DFT results

Task: estimate the PET-OMat-S (machine-learned potential) result for AsZr3 [No. 223].
Answer: frequency of the lowest Γ-point optical mode (negative values denote imaginary frequencies) 61.86 cm-1

Task: estimate the PBEsol result for AlCa2LiO4 [No. 121].
Answer: heat of formation -2.7 eV per atom

Task: estimate the PET-MAD-S 1.6 (machine-learned potential) result for Ba4OP2 [No. 64] (under biaxial strain of -0.5% in the (001) plane).
Answer: strain-induced change in total energy 0.276 meV per atom and average in-plane stress (tensile positive) -0.290 GPa

Q: What does HSE06 give for N6Nb3Ta2V [No. 187] (remark: doubtful: it includes the strain energy of another functional's geometry)?
A: The heat of formation is -1.2 eV per atom.

Q: What does rVV10 give for ScTiY [No. 107]?
A: The calculated energy gap is 0.0 eV.

Q: What does r2SCAN give for alpha-GeTe [No. 160]?
A: The cell volume per atom is 28 Å³/atom.
Experiment gives GeTe (Fm-3m) a volume of 27.16 Å³/atom (diffraction).

Q: What does r2SCAN give for Br3Cl3Cs2Zr [No. 1]?
A: The mean high-frequency relative permittivity is 3.089 and the orientationally averaged refractive index in the long-wavelength limit is 1.758.

Task: estimate the r2SCAN result for ordered Ba0.25Sr0.75O [No. 221].
Answer: frequency of the lowest Γ-point optical mode (negative values denote imaginary frequencies) 86.53 cm-1, average κL at 300 K 4.716 W m⁻¹ K⁻¹ and direction-averaged lattice contribution to the thermal conductivity at 300 K with every element isotopically pure 4.724 W m⁻¹ K⁻¹

Task: estimate the r2SCAN result for Cr5Ga2Ti [No. 115] (remark: without LO-TO splitting).
Answer: maximum zone-center phonon frequency (no LO-TO splitting) 338 cm-1

Task: estimate the PBEsol result for AlAs (+3% strain applied along the [110] axis) (remark: without LO-TO splitting).
Answer: maximum zone-center phonon frequency (no LO-TO splitting) 352 cm-1
As measured, unstrained AlAs (zinc blende, F-43m) has a highest zone-centre phonon of 363 cm⁻¹ (Raman).

Q: What does r2SCAN give for Au4SbSn [No. 12] (remark: without LO-TO splitting)?
A: The maximum zone-center phonon frequency (no LO-TO splitting) is 120 cm-1.

Q: What does PBEsol give for TaTiW6 [No. 38]?
A: The K0 is 280 GPa.